* VO2 (Pmc2_1), (001) plane strained biaxially by +3%: DFT (LDA) (remark: not the ground state) mean density of states in a window of roughly ±0.4 eV centred on EF 0.850 states/eV per atom, highest spin magnetic moment among all atomic sites 0.809 μB
* In3AlP4 (Pmm2): PBE+D3(BJ) theoretical bandgap 0.93 eV [experiment: In3AlP4 (alloy, P63mc): band gap = 2.05 eV (nanostructure, 300 K, cathodoluminescence)]
* CdMnSe2 (P-3m1): DFT (r2SCAN) (remark: not the ground state) ΔEf -0.75 eV atom⁻¹
* TaSe2, 2D sheet: DFT (PBE) work function 5.39 eV
* L11 CoPt (R-3m), -3% uniaxial strain along [0001]: MEAM (force field) cell volume per atom 13.5 Å^3/atom [experiment: unstrained CoPt (P4/mmm): volume = 13.34 Å³/atom (diffraction)]
* YSc2N3 (P-3m1), uniaxial strain ∥ [1-100]: +1.6%: DFT (PBEsol) (remark: without LO-TO splitting) highest optical phonon frequency at Γ 606 cm^-1
* BaTaNb2O6 (Amm2): DFT (r2SCAN) (remark: doubtful: it includes the strain energy of another functional's geometry) ΔEf -2.48 eV atom⁻¹
* Cu3Cd3P4 (P-43m): PET-OMAD-S (machine-learned potential) (remark: without LO-TO splitting) highest optical phonon frequency at Γ 317 cm^-1
* WS3 (Pm-3m): PBE+D3(BJ) (remark: doubtful) ΔE relative to P4/nmm 47.08 meV/atom
* InAl2BN4 (P3m1): PET-OMat-S (machine-learned potential) ΔEf -0.65 eV atom⁻¹
* TiMo2ReS8 (Pmm2), +1% (010) biaxial strain, out-of-plane dimension fixed: DFT (LDA) mean density of states in a window of roughly ±0.4 eV centred on EF 0.450 states/eV per atom
* La3FeAl2O9 (P4/mmm): DFT (LDA) mean density of states in a window of roughly ±0.4 eV centred on EF 0.186 states/eV per atom, spin polarization near the Fermi level -60.43 %
* Zn2InAl3O8 (R-3m), under 8 GPa pressure: DFT (r2SCAN) conduction-band effective mass 0.34 m_0
* W2O3S3 (Cmm2): DFT (PBEsol) cell volume per atom 24.1 Å^3/atom
* Ca3IrNiO7 (I4mm): DFT (r2SCAN) theoretical k-mesh bandgap (can be wider than the actual bandgap, values under 0.1 eV given as 0) 0.00 eV
* InGa2P3 (I-4m2): PET-OMat-S (machine-learned potential) ΔEf -0.34 eV atom⁻¹
* LaLuAl2O6 (I-42m): hybrid DFT (HSE06) theoretical bandgap 5.40 eV
* hexagonal diamond Si: GW (G0W0@LDA) theoretical minimum vertical band gap 1.612 eV [experiment: Si (Fd-3m): smallest direct gap = 3.4 eV (300 K)]
* TiS2 (Fm-3m), under 4 GPa pressure: GFN1-xTB (tight binding) (remark: doubtful) H − H(P42/nmc) -0.150 meV/atom
* LiCa3MgB3N6 (R-3m), +3.6% biaxial strain in the (0001) plane: r2SCAN+D3(BJ)-ATM average ε∞ 4.100, n_avg (long-wavelength limit, mean over directions) 2.025, double refraction (ne − no) -0.033
* Heusler ScCu2In: DFT (PBE) lattice parameter a 6.430 Å, density ρ 7.169 g/cm3, average nearest-neighbor distance 2.784 Å [experiment: a = 6.362 Å (MnCu2Al type)]
* RbAgSe (I4/mmm): PW91 hole eff. mass (directional harmonic avg.) 1.109 m_0
* Ge3Hf3N8 (P-6): DFT (LDA) theoretical bandgap 1.35 eV
* Ga5AlN6 (R3), -2.4% biaxial strain in the (0001) plane, other dimensions held: DFT (PBEsol) hole eff. mass (directional harmonic avg.) 0.541 m_0, mean biaxial stress (tension positive) -12.79 GPa
* PtPd5Ge2Si (Pm), -2% uniaxial strain along [100]: DFT (PBE) longest Si bond length in the first coordination shell 2.651 Å, avg. transverse strain εT 0.938 %
* ordered Ge0.5Si0.5O2 (I-4): GW (G0W0@PBE) theoretical minimum vertical band gap 7.776 eV
* Cr4HfVC4 (C2/m): DFT (PBE) ΔEf -0.23 eV atom⁻¹
* Ba2Sb (I4/mmm), under +1.8% shear between [110] and [001]: PET-MAD-S 1.6 (machine-learned potential) E(ε) − E(0) 0.616 meV/atom, shear stress 0.261 GPa
* SrFePt (Imma), uniaxial strain ∥ [100]: -2.4%: DFT (PBEsol) lattice parameter a 5.019 Å, unit cell dimension b 5.700 Å, unit-cell parameter c 7.724 Å, density ρ 10.18 g/cm3, average nearest-neighbor distance 2.753 Å, shortest bond length from Sr to its first coordination sphere 3.041 Å
* AuAg2CuIn (R3m), under 4 GPa pressure: PET-MAD-S 1.6 (machine-learned potential) cell volume per atom 16.8 Å^3/atom
* HfS2, 2D sheet: hybrid DFT (HSE06) E_vac − E_VBM 6.88 eV
* Ga2AlN3 (Imm2): DFT (PBEsol) (remark: without LO-TO splitting) highest optical phonon frequency at Γ 700 cm^-1